Computed values

Calculations on Co2SbAsS2 (P21) (+1.6% biaxial strain in the (001) plane) with PBE yield a calculated minimum direct energy gap of 0.612 eV.

With HSE06, we obtain for ordered GaP0.5As0.5 (P-4m2) a calculated minimum direct energy gap of 2.091 eV. In experiments on GaP0.5As0.5 (alloy, F-43m), the smallest direct gap is 2.04 eV (polycrystal, 1e+17 carriers per cm³, 300 K, electroreflectance).

Calculations on PbAl2ZrO6 (R32) with B3LYP yield a calculated minimum direct energy gap of 4.296 eV.

Calculations on In2GaAlO6 (Cm) (+2.4% uniaxial strain along [100]) with HSE06@PBE yield a calculated minimum direct energy gap of 2.992 eV.

With HSE06, we obtain for AuBiTe2O8 (P2) (at 12 GPa) (remark: doubtful: the step to a band edge, which was taken from another method's bands, may not hold here) a calculated minimum direct energy gap of 0.558 eV.

Calculations on Sc8AlInN10 (P4/m) (+4.5% shear strain between [110] and [001]) with PBE yield a calculated minimum direct energy gap of 0.501 eV.

Calculations on SnC3 (P-4m2) with GW (G0W0 from PBE) yield a calculated minimum direct energy gap of 1.206 eV.

Calculations on BaGa2Si2O8 (P-3) with HSE06@PBE yield a calculated minimum direct energy gap of 6.191 eV.

Calculations on ordered Ga0.75Al0.25N (Cm) (-2.4% uniaxial strain along [001]) with HSE06@PBE yield a calculated minimum direct energy gap of 3.712 eV. Experiment gives Ga0.75Al0.25N (alloy, P63mc) a band gap of 3.95 eV (film, 106 nm, 300 K, spectroscopic ellipsometry).

Calculations on ordered Ge0.3Si0.7 (Cm) (-1.2% uniaxial strain along [100]) with HSE06@PBE yield a calculated minimum direct energy gap of 1.360 eV.

With r2SCAN+rVV10, we obtain for Sr2BiTaO6 (Pmm2) a calculated minimum direct energy gap of 2.512 eV.

With HSE06@PBE, we obtain for Ga3AlPAs3 (Amm2) (-0.8% uniaxial strain along [010]) a calculated minimum direct energy gap of 1.436 eV.

Calculations on ScCu2InO4 (P-3m1) (-1% biaxial strain in the (0001) plane) with GW (G0W0 from PBE) yield a calculated minimum direct energy gap of 2.279 eV.

With PBE0@PBE, we obtain for Pb2TeSeO6 (Pm) (on the lattice of Ba2TeSeO6) a calculated minimum direct energy gap of 4.338 eV.

Calculations on Zn2CdHgS4 (P-42m) with HSE06@PBE yield a calculated minimum direct energy gap of 1.880 eV.

With PBEsol, we obtain for CaAl2HfO6 (Imm2) (at 6 GPa) a calculated minimum direct energy gap of 4.090 eV.

Calculations on diamond cubic Si (Fd-3m) with GW (G0W0 from PBE) yield a calculated minimum direct energy gap of 3.226 eV. When it is measured, the smallest direct gap is 3.4 eV (298 K, at Γ).

With HSE06@PBE, we obtain for ZnS (P3m1) a calculated minimum direct energy gap of 3.340 eV. When ZnS (zincblende, F-43m) is measured, the band gap is 3.85 eV (19 K, measured value quoted from literature).

With HSE06@PBE, we obtain for MgCdZn2S4 (Pm) (-1.5% biaxial strain in the (001) plane) a calculated minimum direct energy gap of 2.929 eV.

Calculations on wurtzite MgO (P63mc) with HSE03 yield a calculated minimum direct energy gap of 4.749 eV. As measured, MgO (magnesia, Fm-3m) has a band gap of 7.8 eV.

With HSE06@PBE, we obtain for rhombohedral SbI3 (R-3) a calculated minimum direct energy gap of 2.586 eV. Measurements on it find a band gap of 2.3 eV.

Calculations on antifluorite Li2S with HSE06@PBE yield a calculated minimum direct energy gap of 5.405 eV.

Calculations on AlB3As4 (P-43m) (-4.5% biaxial strain in the (001) plane, other dimensions held) with LDA yield a calculated minimum direct energy gap of 0.613 eV.

Calculations on a two-dimensional (2D) nanosheet of GaSe (+2% biaxial strain in its plane) with HSE06@PBE yield a calculated minimum direct energy gap of 2.609 eV.

With HSE06@PBE, we obtain for SnGe3SSe3 (Pm) (+1.5% uniaxial strain along [001]) a calculated minimum direct energy gap of 1.328 eV.

With r2SCAN, we obtain for A-La2O3 (-4.5% biaxial strain in the (11-20) plane) a calculated minimum direct energy gap of 4.312 eV. In the lab, La2O3 (C-form, Ia-3) shows an optical gap of 5.6 eV (film, onset of strong absorption, UV absorption edge).

With HSE06@PBE, we obtain for W3MoS4Se4 (Pmm2) a calculated minimum direct energy gap of 1.504 eV.

With PBEsol, we obtain for GeSi5 (Imm2) (+3% uniaxial strain along [001], other dimensions held) a calculated minimum direct energy gap of 1.018 eV.

Calculations on spinel MgSc2S4 (started as I41/amd) with HSE06 yield a calculated minimum direct energy gap of 2.622 eV. Experiment gives it a band gap of 3.0 eV (powder, 300 K, optical).

Calculations on 19H-SiC (P3m1) (+1% biaxial strain in the (10-10) plane, other dimensions held) with GFN1-xTB (tight binding) yield a calculated minimum direct energy gap of 3.034 eV. In experiments on unstrained SiC (3C, F-43m), the smallest direct gap is 6.0 eV (298 K).

Calculations on fluorite-type SiO2 (Fm-3m) with LDA yield a calculated minimum direct energy gap of 1.839 eV. Measurements on SiO2 (P42/mnm) find an optical gap of 8.75 eV (single crystal, 290 K, optical absorption threshold).

With HSE06, we obtain for cuprite Cu2O (+3% uniaxial strain along [111]) a calculated minimum direct energy gap of 2.007 eV. In the lab, unstrained Cu2O (cuprite, Pn-3m) shows a band gap of 2.1 eV.